| Crystal | Symmetry | System | Functional | Remark | Highest-frequency Γ mode without LO–TO splitting [1/cm] | lab value |
|---|---|---|---|---|---|---|
| Ag2ZnI4 | Aem2 | - | GFN1-xTB (tight binding) | without LO-TO splitting | 179 | - |
| perovskite KZnF3 | Pm-3m | +2.4% biaxial strain in (110), no Poisson relaxation | PBEsol | without LO-TO splitting | 386 | unstrained KZnF3 (Pm-3m): highest zone-centre phonon 408.1 cm⁻¹ (single crystal, infrared reflectivity at room temperature) |
| KAgMnCl6 | P312 | - | MACE-MPA-0 (machine-learned potential) | without LO-TO splitting | 289 | - |
| Zr3AlTe | Cmcm | - | PBEsol | without LO-TO splitting | 342 | - |
| CsPF4 | C2 | - | PET-MAD-S 1.6 (machine-learned potential) | without LO-TO splitting | 764 | - |
| NbWCo6 | P-3m1 | - | PET-OMat-S (machine-learned potential) | without LO-TO splitting | 298 | - |
| Co2PtFe4 | I4mm | - | SevenNet-l3i5 (machine-learned potential) | without LO-TO splitting | 289 | - |
| Ti2InGe | P4/mmm | - | vdW-DF2 | without LO-TO splitting | 241 | - |
| RuCo3Si8 | Cmmm | - | PET-OMat-S (machine-learned potential) | without LO-TO splitting | 346 | - |
| La2Ni4GaAl3 | P-4m2 | - | PBEsol | without LO-TO splitting | 326 | - |
| C4H8N10O8 | P-1 | at 1 GPa | r2SCAN+D3(BJ) | without LO-TO splitting | 3475 | - |
| Ga7AlAs2Sb6 | R3m | - | PET-MAD-S 1.6 (machine-learned potential) | without LO-TO splitting | 363 | - |
| NiCrSb2 | P63/mmc | - | PBEsol | not the ground state; without LO-TO splitting | 229 | - |
| C4H7I2NS2 | Cc | +0.8% uniaxial deformation along [010] | r2SCAN | without LO-TO splitting | 3157 | - |
| CrCo4Ga3 | Pmmm | - | MACE-MPA-0 (machine-learned potential) | without LO-TO splitting | 257 | - |
| Pt6Pd5Si | Cmmm | - | PET-OMat-S (machine-learned potential) | without LO-TO splitting | 216 | - |
| Ba2CdB2O6 | R-3m | - | vdW-DF-cx | without LO-TO splitting | 1189 | - |
| Ge4SOTe2 | Fmm2 | - | PET-MAD-S 1.6 (machine-learned potential) | without LO-TO splitting | 571 | - |
| MnFePtNi | Pmmm | - | PET-OMat-S (machine-learned potential) | without LO-TO splitting | 262 | - |
| Sr2PtGe | R3m | - | HSE06 | without LO-TO splitting | 190 | - |
| NaAlSi | P4/nmm | +2% biaxial strain parallel to (001) | r2SCAN | without LO-TO splitting | 397 | - |
| NaMgSb | P4/nmm | -2% uniaxial deformation along [110] | PBEsol | without LO-TO splitting | 282 | - |
| Re7Fe | Fm-3m | - | MACE-MPA-0 (machine-learned potential) | without LO-TO splitting | 126 | - |
| AgZnGa2 | Cmcm | - | PBEsol | without LO-TO splitting | 214 | - |